DFT results

Silicon substituting for nickel in awaruite (Ni3Fe) (1 in 24) was studied in PBEsol, where its DOS near EF (about ±0.4 eV) equals 0.944 states/eV per atom, its electron spin polarization in an energy window around EF equals -61.14 %, its total spin moment per cell equals 36.55 μ_B and its maximum site-projected spin moment equals 2.895 μ_B.
Ga4TeSe3 [Pmn2_1] was studied in LDA, where its calculated largest spacing between adjacent energy levels near the Fermi level equals 0.532 eV and its calculated gap between the highest occupied and lowest unoccupied levels equals 0.532 eV.
Sc2InN (scandium indium nitride) [Cmcm] was studied in HSE12, where its calculated bandgap equals 0.00 eV.
Neutral hydrogen in an interstitial position in vacancy-ordered double perovskite cesium tellurium iodide (36-atom cell) was studied in HSE06, where its calculated largest spacing between adjacent energy levels near the Fermi level equals 1.044 eV and its calculated gap between the highest occupied and lowest unoccupied levels equals 0.000 eV. In the lab, undoped Cs2TeI6 (Fm-3m) shows an optical gap of 1.5 eV (powder, 300 K, UV-visible absorption onset).
Sn substituting for Mg (13-fold site) in Mg2Ga [P-62c] (4.17% Sn) was studied in PBEsol, where its lattice parameter a equals 7.843 Å, its c-axis length equals 6.689 Å, its mean dopant–neighbour distance over the 13 closest atoms equals 3.139 Å and its change in cell volume per atom equals 0.345 %.
Within HISS, BaAl2Ga2O7 (barium aluminum gallium oxide) [P6_3/m] is found to have a shear modulus (VRH average) of 84.96 GPa, a VRH-averaged elastic modulus E of 218.8 GPa, an elastic stiffness c11 of 284.4 GPa, an elastic stiffness c12 of 136.8 GPa, an elastic stiffness c13 of 91.57 GPa and an elastic stiffness c33 of 336.5 GPa.
Within optB88-vdW, La2PdZn intermetallic [P2_1/m] is found to have a DOS near EF (about ±0.4 eV) of 0.965 states/eV per atom.
A neutral cadmium vacancy in Ag2CdGeS4 [I-42m] (32-atom cell) was studied in PBEsol, where its calculated largest spacing between adjacent energy levels near the Fermi level equals 0.598 eV and its calculated gap between the highest occupied and lowest unoccupied levels equals 0.000 eV. Experiment gives undoped Ag2CdGeS4 (orthorhombic) a band gap of 2.32 eV.
Within r²SCAN, germanium substituting for antimony (site 1 of 3) in In2Ga3AlSb6 (indium gallium aluminum antimonide) [P-4m2] (1 in 12) is found to have a substitution energy E_sub of 0.92 eV.
The (11-20) facet of MoAlN2 (molybdenum aluminum nitride) [P3m1] (9.0 Å film) was studied in r²SCAN, where its γ_surf equals 1.17 J/m2.
Mercury substituting for aluminum in BaAlBO3F2 [P-62c] (1 in 6) was studied in r²SCAN+D3(BJ)-ATM, where its total spin moment per cell equals 1 μ_B and its maximum site-projected spin moment equals 0.151 μ_B.
Within r²SCAN, the (110) surface of TaMoO4 [I41md] (9.7 Å film) is found to have a mean nearest-neighbour distance of 1.945 Å, a film thickness (nucleus to nucleus) of 9.917 Å and a minimum interatomic distance of 1.888 Å.
A neutral Ga vacancy (site 3 of 3) in In2Ga3AsSb4 [Cm] (30-atom cell) was studied in HSEsol, where its calculated gap between the highest occupied and lowest unoccupied levels equals 0.000 eV, its total spin moment per cell equals 1 μ_B and its maximum site-projected spin moment equals 0.133 μ_B.
Within r²SCAN, Ge substituting for Sn (next to 1 Pt and 1 Sn) in Sr3PtSn3 [P-1] (1 in 12) is found to have a substitution energy E_sub of 0.21 eV.
Titanium substituting for scandium (8-fold site) in Sc4AgZnGa2 intermetallic [R-3m] (1 in 16) was studied in HISS (remark: doubtful), where its total spin moment per cell equals 2.44 μ_B.
A neutral O interstitial in CrNbCN [P4/mmm] (32-atom cell, from the pure elements) was studied in r²SCAN (remark: doubtful: it includes the strain energy of another functional's geometry), where its formation energy equals 2.87 eV.